First-principles data

Calculations on Sn₂GeSe₂S (Cm, #8) with PET-MAD-S 1.6 (machine-learned potential) (remark: doubtful: it relaxed to a cell whose proportions differ from the given one's by over 8%) yield a Debye temperature from elastic wave velocities of 196.0 K.
With DFT (PBEsol), we obtain for CsTlPb2Cl6 (R3) a Debye temperature from elastic wave velocities of 113.3 K.
Calculations on Rb₂CdO₂ (rubidium cadmium oxide) (I4/mmm, #139) with DFT (PBEsol) yield a Debye temperature from elastic wave velocities of 192.9 K.
Calculations on intermetallic Sr₂Pd₃ (Immm, #71) with DFT (PBEsol) yield a Debye temperature from elastic wave velocities of 229.2 K.
With DFT (PBEsol), we obtain for CsCaH2F (P4/mmm) a Debye temperature from elastic wave velocities of 323.8 K.
Calculations on Rb₃AuBr₂ (rubidium gold bromide) (I4/mmm, #139) with DFT (PBEsol) yield a Debye temperature from elastic wave velocities of 118.0 K.
Calculations on intermetallic WRh₂Al (P4/mmm, #123) with DFT (PBEsol) yield a Debye temperature from elastic wave velocities of 475.5 K.
Calculations on intermetallic MgScCu (I4mm, #107) with optPBE-vdW yield a Debye temperature from elastic wave velocities of 367.9 K.
With GAM, we obtain for CdGaPSe (R3m, #160) a Debye temperature from elastic wave velocities of 279.4 K.
Calculations on Ca₂CuO₃ (calcium copper oxide) (Immm, #71) with r2SCAN meta-GGA yield a Debye temperature from elastic wave velocities of 584.2 K. Experimentally, it has a Debye temperature of 513 K (polycrystal, calorimetric, heat capacity fit).
Calculations on SrNi2Si (R-3m) with DFT (PBEsol) yield a Debye temperature from elastic wave velocities of 336.4 K.
Calculations on Zn4SSe2Te (R3m) with DFT (PBEsol) yield a Debye temperature from elastic wave velocities of 271.8 K.